CrMoSr2O6 (P4/mmm), +2% biaxial (001) strain at constant perpendicular cell length by PBE (remark: not the ground state) -> near-Fermi-level density of states (DOS, window half-width ≈ 0.2 eV) 0.327 states/eV per atom, spin polarisation near the Fermi level 12.19 %, largest atomic spin magnetic moment 2.317 μ_B
Ga3AlAs4 (Cm), +1% biaxial strain in the (001) plane by PBEsol -> atomic volume 23.0 Å^3/atom
ordered Zr0.5Ti0.5Si2 (F222), -1.6% equibiaxial strain in (010) by optB86b-vdW -> atomic volume 15.0 Å^3/atom
MoWTa2P4 (Pmm2), uniaxially strained by +1% along [100], zero transverse strain by SCAN -> near-Fermi-level density of states (DOS, window half-width ≈ 0.2 eV) 0.434 states/eV per atom
AlGaO3 (R3c), +1.5% uniaxial deformation along [0001] by PBEsol -> hole eff. mass (directional harmonic avg.) 1.432 m₀, strain energy per atom 2.075 meV per atom, uniaxial normal stress (compression negative) 5.142 GPa
AlHf (P-6m2) by PET-OMat-S (machine-learned potential) -> formation energy from the elements -0.21 eV/atom; vs measured: AlHf (Cmcm): formation enthalpy = -79.79 kJ/mol, or -0.4135 eV/atom (direct synthesis calorimetry)
SnHfPb2O6 (Pmm2), uniaxially strained by +1.6% along [100], zero transverse strain by PBEsol (remark: doubtful) -> conduction-band effective mass 0.34 m₀
WSe3 (P4/mbm), -0.75% equibiaxial strain in (001) by GFN1-xTB (tight binding) (remark: doubtful: it relaxed to a cell whose proportions differ from the given one's by over 8%) -> atomic volume 32.7 Å^3/atom